DFT results

vanadium cobalt nickel silicide (VCoNiSi₆) (I4mm, no. 107) by DFT (PBEsol) => average volume per atom 13.4 A^3/atom
InGaNSb (Pmc21), -1% uniaxial strain along [001] by DFT (PBEsol) => average volume per atom 20.9 A^3/atom
magnesium zinc oxide (MgZnO₂) (Cm, no. 8), ordered Cm structure with 56% unlike-atom pairs by WC => average volume per atom 12.0 A^3/atom
ScPO₄ (I4̄, no. 82) by PBE+D3(BJ)-ATM => average volume per atom 20.3 A^3/atom; vs measured: ScPO4 (I41/amd): volume 10.43 Å³/atom (diffraction)
CrSi2-type TaGe₂, -1.5% [0001] uniaxial strain by optB88-vdW => average volume per atom 16.6 A^3/atom; vs measured: unstrained TaGe2 (P6222): volume 15.79 Å³/atom (diffraction)
3C-GaP by PET-MAD-S 1.6 (machine-learned potential) => average volume per atom 20.2 A^3/atom; vs measured: volume 20.24 Å³/atom (diffraction)
In₅AlP₄As₂ (Cm, no. 8) by DFT (PBEsol) => average volume per atom 25.3 A^3/atom
aluminum vanadium nitride (Al₃V₃N₈) (R3̄m, no. 166), -4.5% (0001) biaxial strain by PET-MAD-S 1.6+D3(BJ) (machine-learned potential) => average volume per atom 9.0 A^3/atom